Calculated properties

* O6SnSr2Ti (space group P4/mmm): DFT (PBE) elastic stiffness constant C33 295.4 GPa, elastic stiffness constant C44 91.32 GPa
* Mn2PtNi5 (space group P4/mmm): DFT (PBEsol) total magnetic moment per atom 1.18 Bohr magnetons per atom
* CoSi (space group F-43m): RPBE (remark: doubtful: it includes the strain energy of another functional's geometry) energy difference ΔE with respect to the P213 phase 945.6 meV atom⁻¹
* CaPt10Sr (space group P6/mmm): DFT (PBE) mass per unit volume 15.29 g/cm3, mean nearest-neighbour distance 2.779 angstrom, lattice constant a 5.426 angstrom, length of lattice vector c 8.849 angstrom, average nearest-neighbor distance at the 18-coordinate Ca site 3.376 angstrom
* Cl6FeSc, atomically thin sheet: DFT (PBEsol) (remark: doubtful) conduction-band effective mass 3.16 m_e
* CCrNbSi (space group R3m), -2% (0001) biaxial strain: DFT (PBEsol) calculated bandgap 0.00 eV
* Hg4SeTe2S (space group Aem2): DFT (r2SCAN) calculated bandgap 0.00 eV
* CdCrF6Na (space group P-31c): DFT (r2SCAN) largest local magnetic moment (spin contribution) 2.870 μ_B
* CFKO3Zn (space group P-6m2): DFT (r2SCAN) cell volume per atom 12.5 Å³/atom [experimental value: CFKO3Zn (P-6c2): volume 13.02 Å³/atom (293 K, diffraction)]
* D019 Fe3Sn, treated as non-magnetic: MS2 DOS within ~0.2 eV of E_F 2.888 states/eV per atom
* Cd3ZnTe4 (space group Cmmm): DFT (r2SCAN) formation enthalpy -0.35 eV/atom
* zircon-type O4PSc, +1.5% [110] uniaxial strain: DFT (PBE) (remark: doubtful) harmonic average of the effective mass of holes over crystal directions 2.561 m_e
* FeMnNi2 (space group Pmmm), -2.4% [001] uniaxial strain: DFT (PBE) total magnetic moment per atom 1.82 Bohr magnetons per atom
* O6Sr2TaTi (space group P4/mmm), +0.75% (001) biaxial strain: PET-MAD-S 1.6 (machine-learned potential) cell volume per atom 12.7 Å³/atom
* Pt8Ga2Te (space group P4/mmm): DFT (LDA) DOS within ~0.4 eV of E_F 0.444 states/eV per atom
* O3Sn2 (space group Cmcm), fixed Pb2O3 cell: rev-vdW-DF2 calculated E_g (direct) 1.160 eV
* B1 HfN: DFT (PBEsol) DOS within ~0.2 eV of E_F 0.300 states/eV per atom, average electron speed at the Fermi level 11.01 10⁵ m/s
* C3Ge4Sn (space group P3m1): DFT (PBE) formation enthalpy 0.68 eV/atom
* ThPd2Si2 (space group I4/mmm), +2.4% biaxial strain in the (001) plane: DFT (r2SCAN) (remark: without LO-TO splitting) highest-frequency Γ mode without LO–TO splitting 407 cm-1
* Al2CuTa (space group I4/mmm): DFT (LDA) calculated bandgap 0.00 eV
* Fe2IrNi2Pt3 (space group Pmmm): TPSS DOS within ~0.2 eV of E_F 0.737 states/eV per atom, spin polarization around the Fermi energy -23.69 %, largest local magnetic moment (spin contribution) 3.118 μ_B
* Hf2N4NbTi (space group Cmmm), +0.5% (001) biaxial strain: DFT (PBE) calculated bandgap 0.00 eV
* AlGa2O6Sc (space group Cm): SevenNet-l3i5 (machine-learned potential) bulk elastic modulus 150 GPa
* Ba-122 (As2BaFe2), +2% (001) biaxial strain: DFT (PBEsol) calculated bandgap 0.00 eV [experimental value: unstrained As2BaFe2 (phase not stated): band gap 0 eV (a metal, no gap)]
* β-Ge2Mo, +1% (001) biaxial strain: PW91 DOS within ~0.2 eV of E_F 0.244 states/eV per atom, average electron speed at the Fermi level 3.697 10⁵ m/s, E_strained − E_unstrained 3.347 meV atom⁻¹, mean in-plane normal stress in the tension-positive convention 3.454 GPa
* Se (space group Pm-3m), under biaxial strain of +3.6% in the (001) plane, other dimensions fixed: r2SCAN+D3(BJ) DOS within ~0.2 eV of E_F 0.510 states/eV per atom, mean in-plane normal stress in the tension-positive convention 5.593 GPa
* SSeW (space group P3m1): GFN1-xTB (tight binding) conduction-band effective mass 0.83 m_e
* AsEuISr (space group R3m): DFT (PBEsol) lattice constant a 4.459 angstrom, length of lattice vector c 22.69 angstrom, mass per unit volume 5.627 g/cm3, mean nearest-neighbour distance 3.087 angstrom, shortest Eu nearest-neighbour distance 2.966 angstrom, longest center-to-vertex distance in the Eu coordination polyhedron 2.966 angstrom
* rock-salt BaO (space group Fm-3m): DFT (LDA) calculated bandgap 1.96 eV [experimental value: band gap 4.2 eV (single crystal)]
* AuBr (space group P42/ncm), +2.4% biaxial strain in the (001) plane: DFT (PBE) conduction-band effective mass 0.95 m_e
* CoIr (space group P63/mmc), +3.6% (0001) biaxial strain: PET-OMat-S (machine-learned potential) (remark: not the ground state) cell volume per atom 13.6 Å³/atom
* Ba3P2SZn (space group P4/mmm): DFT (PBE) cell volume per atom 33.7 Å³/atom